First-principles data

O$_{5}$TeZr in Amm2
functional: PBEsol
length of lattice vector a: 3.868 angstrom
b-axis lattice constant: 3.908 angstrom
lattice constant c: 13.40 angstrom
density: 4.899 g/cm³
average nearest-neighbor distance: 1.920 angstrom

Al$_{4}$CoNiPt$_{2}$ in I4mm
functional: PBEsol
length of lattice vector a: 4.032 angstrom
lattice constant c: 12.85 angstrom
density: 9.790 g/cm³
average nearest-neighbor distance: 2.513 angstrom
shortest bond length from Al to its first coordination sphere: 2.486 angstrom
distance from aluminum to the furthest atom in its first coordination sphere: 3.242 angstrom

BeGeP$_{2}$ in P3m1, in the unit cell of BeGeAs$_{2}$
functional: PBEsol
calculated E$_{gap}$: 0.00 eV

barium peroxide in I4/mmm, in the unit cell of SrO$_{2}$
functional: r²SCAN+rVV10
remark: without LO-TO splitting
highest optical phonon frequency at Γ: 933 1/cm
expt.: unstrained BaO2 (I4/mmm): highest zone-centre phonon 843 cm⁻¹ (powder, Raman)

Ag$_{2}$CuSn in P3m1, at 8 GPa
functional: optB88-vdW
density of states N(E) averaged over approximately E$_{F}$ ± 0.4 eV: 0.319 states/eV per atom

B$_{3}$InN$_{4}$ in P3m1
functional: PET-MAD-S 1.6 (machine-learned potential)
remark: without LO-TO splitting
highest optical phonon frequency at Γ: 1254 1/cm

HfNTi in Pmn2$_{1}$, +0.8% [010] uniaxial strain
functional: PBE
density of states N(E) averaged over approximately E$_{F}$ ± 0.2 eV: 0.475 states/eV per atom

beta-tridymite silica in P6$_{3}$/mmc, strained +4.5% in shear between [1$\bar{1}$00] and [11$\bar{2}$0]
functional: PBEsol
conduction-band effective mass: 0.59 m_e
expt.: SiO2 (amorphous): electron mass 0.5 m_e (film, tunnelling effective mass, thermally grown thin oxide, Fowler-Nordheim tunnelling)

magnesium oxide, freestanding sheet
functional: PBEsol
average two-dimensional elastic modulus E$_{2D}$: 118.9 N/m

Al$_{2}$AsP in P$\bar{4}$m2
functional: PET-OMAD-S (machine-learned potential)
energy relative to the R3m ordering: -1.762 meV per atom

AgCoV in Imm2, biaxially strained by +3% in the (001) plane
functional: PBE
remark: doubtful
density of states N(E) averaged over approximately E$_{F}$ ± 0.2 eV: 0.899 states/eV per atom
avg. Fermi velocity v$_{F}$: 1.937 10⁵ m/s
strain energy per atom: 16.56 meV per atom
average in-plane stress (tensile positive): 6.678 GPa

Ge$_{5}$Se$_{6}$Sn in Pm, biaxially strained by +1% in the (001) plane
functional: PBEsol
strain energy per atom: 1.847 meV per atom
average in-plane stress (tensile positive): 1.264 GPa